Simulation summary

Within r2SCAN+rVV10, a random mixed crystal of Cu2Cd0.7Zn0.3GeTe4 (space group I-42m, #121) is found to have a volume of 27.8 Å³ per atom.

Within r2SCAN+rVV10, GdTe2 (space group P4/nmm) is found to have a volume of 29.3 Å³ per atom.

A random mixed crystal of Cu2ZnSn0.125Ge0.875S4 (space group Pmn21, #31) was studied in r2SCAN, where its volume equals 18.7 Å³ per atom.

VO3 (space group C2/m, #12) was studied in r2SCAN+rVV10, where its volume equals 13.6 Å³ per atom.

Mn2FeWO6 (space group P1) was studied in r2SCAN+U, where its volume equals 11.3 Å³ per atom.

Within r2SCAN, a random mixed crystal of BeTe1−xSex (x = 0.892) (space group F-43m, #216) is found to have a volume of 17.8 Å³ per atom.

Bi2S3 (space group C2/m, #12) was studied in r2SCAN+rVV10, where its volume equals 26.1 Å³ per atom. As measured, Bi2S3 (Pnma) has a volume of 25.36 Å³/atom (diffraction).

In2Ba3P4 (space group C2/c, #15) was studied in r2SCAN+rVV10, where its volume equals 29.9 Å³ per atom.

Within r2SCAN, a random mixed crystal of AgInxAs1−xSe2 (x = 0.5) (space group R-3m, #166) is found to have a volume of 22.7 Å³ per atom.

Within r2SCAN+rVV10, a random mixed crystal of ZnSn(Sb1−xAsx)2 (x = 0.625) (space group I-42d, #122) is found to have a volume of 27.1 Å³ per atom.

Within r2SCAN, nickeline (NiAs) is found to have a volume of 14.1 Å³ per atom. Experimentally, it has a volume of 14.07 Å³/atom (diffraction).

A random alloy of B0.933In0.067P (space group P63mc) was studied in r2SCAN, where its volume equals 12.4 Å³ per atom.

Within r2SCAN, NbTiN2 (space group P4/mmm, #123) is found to have a volume of 10.2 Å³ per atom.

Within r2SCAN, Hf4C3O (space group Cmmm, #65) is found to have a volume of 12.3 Å³ per atom.

Within r2SCAN, a random alloy of B0.964Ga0.036As (space group F-43m) is found to have a volume of 14.0 Å³ per atom.

Within r2SCAN+rVV10, AgCr2Te4 (space group Fd-3m) is found to have a volume of 26.6 Å³ per atom. Experimentally, AgCr2Te4 (Fd-3m) has a volume of 26.25 Å³/atom (diffraction).

Within r2SCAN+U, TiFe2O5 (space group C2/c, #15) is found to have a volume of 10.5 Å³ per atom. In the lab, it shows a volume of 10.43 Å³/atom (diffraction).

Within r2SCAN, a random mixed crystal of ZnxMg1−xGeP2 (x = 0.375) (space group I-42d, #122) is found to have a volume of 21.2 Å³ per atom.

α-V2O5 (space group Pmmn, #59) was studied in r2SCAN+rVV10, where its volume equals 12.3 Å³ per atom. When V2O5 (Pmmn) is measured, the volume is 12.91 Å³/atom (diffraction).

Within r2SCAN+rVV10, a random mixed crystal of CdxZn1−xSe (x = 0.886) (space group P63mc, #186) is found to have a volume of 27.6 Å³ per atom.

Within r2SCAN, Ta2Sr4O9 (space group P63/m, #176) is found to have a volume of 15.7 Å³ per atom.

Ba3SnP3 (space group P21/c) was studied in r2SCAN+rVV10, where its volume equals 31.4 Å³ per atom.

PuI2 (space group P63mc, #186) was studied in r2SCAN+rVV10, where its volume equals 38.6 Å³ per atom.

A random mixed crystal of CuGaxB1−xSe2 (x = 0.125) (space group I-42d, #122) was studied in r2SCAN, where its volume equals 17.5 Å³ per atom.